| compound | space group | system | expt. | method | calculated minimum direct band gap [eV] |
|---|---|---|---|---|---|
| SnGe2C3 | Imm2 | (010) surface plane, 15.0 Å thick hydrogen-passivated film | - | HSE06@PBE | 2.525 |
| silver copper sulfide | Cmcm | - | AgCuS (room-temperature orthorhombic (beta), Cmc21): band gap = 0.9 eV (optical diffuse reflectance) | DFT (PBE) | 0.350 |
| In2NSb | R3m | (11-20) surface plane, t_film = 3.9 Å | - | DFT (PBE) | 1.073 |
| rhodium(III) sulfide | - | (0001) surface slab, ca. 8 Å thick, outermost rhodium exchanged for aluminum | - | WC | 1.175 |
| Hg2STe | R3m | (11-20) surface, 8.8 Å film | - | DFT (PBEsol) | 0.657 |
| SnGe2O6 | C2/c | - | - | HSE06@PBE | 4.296 |
| ordered Al0.5Ga0.5N | P3m1 | (11-20) surface plane, t_film = 9.5 Å | - | HSE06@PBE | 3.489 |
| rutile tin dioxide | - | (110) surface plane, t_film = 13.5 Å | bulk SnO2 (rutile, P42/mnm): band gap = 3.7 eV | TPSS | 1.117 |
| MgZnO2 | R-3m | (11-20) surface, 7.4 Å film | MgZnO2 (alloy, P63mc): band gap = 4.5 eV (film) | HSE06@PBE | 2.696 |
| AlBAs2 | R3m | - | - | PBE0@PBE | 1.980 |
| Ge3Si2C | Cm | (010) surface plane, t_film = 3.6 Å | - | r2SCAN meta-GGA | 1.380 |
| Ga2AlAs2Sb | Pmn21 | (100) surface plane, t_film = 4.1 Å | - | DFT (PBEsol) | 1.541 |
| ordered CdSe0.5Te0.5 | P3m1 | - | - | HSEsol | 0.906 |
| bismuth niobate | P2/c | - | BiNbO4 (P-1): optical gap = 3.36 eV (at an unstated temperature, by diffuse reflectance, on a polycrystal) | DFT (PBE) | 2.263 |
| GaAlBAs3 | P3m1 | - | - | HSE06@PBE | 0.999 |
| MgSnN2 | P3m1 | (11-20) surface, 5.2 Å film | bulk MgSnN2 (alloy, Fm-3m): band gap = 2.3 eV | HSE03 | 0.881 |
| M'-YTaO4 | P2/c | (010) surface, 16.6 Å film | bulk YTaO4 (C2/c): band gap = 5.0 eV (transmittance) | HSE06@PBE | 6.112 |
| A-type Y2O3 | P-3m1 | (11-20) surface, 9.2 Å film | bulk Y2O3 (bixbyite, Ia-3): band gap = 5.5 eV | HSE06@PBE | 4.147 |
| ZrSiO4 | I41/amd | (110) surface, 4.6 Å film | - | HSE06@PBE | 6.062 |
| rhombohedral antimony triiodide | - | 2D sheet, 3-layer slab | bulk SbI3 (R-3): band gap = 2.2 eV | HSE06 hybrid DFT | 2.629 |
| β-gallium(II) sulfide | - | 2D sheet, 4-layer slab | bulk GaS (P63/mmc): smallest direct gap = 2.83 eV (single crystal, 298 K, E0 reflection peak at zone centre, possibly excitonic, same for both polarizations) | HSE06 hybrid DFT | 2.835 |
| Ta2O5 | Pmmn | (010) surface, 13.1 Å film | bulk Ta2O5 (Amm2): band gap = 4.0 eV (powder, diffuse reflectance) | revPBE | 2.252 |
| LiNH2O3 | P21/c | - | - | HSE06@PBE | 4.757 |
| antimony telluride | R-3m | 2D sheet, 2-layer slab | - | r2SCAN meta-GGA | 0.524 |